DFT results

Q: What does DFT-r2SCAN give for Fe2Pr5B6 (space group No. 166) (remark: 4f levels left out)?
A: The calculated electronic band gap is 0.0 eV.

Task: estimate the DD-r²SCANH with spin-orbit coupling result for zinc sulphate (ZnSO4) (space group No. 63).
Answer: calculated electronic band gap 8.1 eV

Q: What does DFT-r2SCAN give for SrS2 (space group C2/c)?
A: The calculated electronic band gap is 1.7 eV.
Measurements on SrS2 (C2/c) find a band gap of 2.47 eV (nanostructure, diffuse reflectance).

Task: estimate the r²SCAN+rVV10 result for LuNa3Br6 (space group No. 14).
Answer: calculated electronic band gap 5.0 eV

Q: What does DFT-r2SCAN give for Pa2NiIn4Te2 (space group I-4m2)?
A: The calculated electronic band gap is 0.0 eV.

Task: estimate the DFT-HSE06 result for I-Cu2WS4 (space group I-42m).
Answer: calculated electronic band gap 2.3 eV
In the lab, it shows an optical gap of 2.1 eV (roughly, at an unstated temperature, by diffuse reflectance, on a powder).

Task: estimate the DFT-HSE06 result for CoNbO4 (space group C2/m).
Answer: calculated electronic band gap 3.4 eV

Task: estimate the DFT-HSE06 result for ScKSeS (space group No. 156).
Answer: calculated electronic band gap 2.5 eV

Task: estimate the DFT-HSE06 result for LaLiSiS4 (space group No. 40).
Answer: calculated electronic band gap 3.5 eV
In the lab, it shows a band gap of 3.71 eV.

Task: estimate the r²SCAN+rVV10 result for NaScZrTe4 (space group R3m).
Answer: calculated electronic band gap 0.0 eV

Q: What does HSE06+D3 give for ScCuSe2 (space group No. 156)?
A: The calculated electronic band gap is 1.5 eV.

Task: estimate the DFT-HSE06 result for Sn2RbCl5 (space group No. 140).
Answer: calculated electronic band gap 3.8 eV

Task: estimate the GW (G₀W₀@r²SCAN) result for elpasolite CLYC (start: r²SCAN).
Answer: calculated electronic band gap 8.2 eV
Experiment gives it a band gap of 7.5 eV (estimate from optical spectroscopy).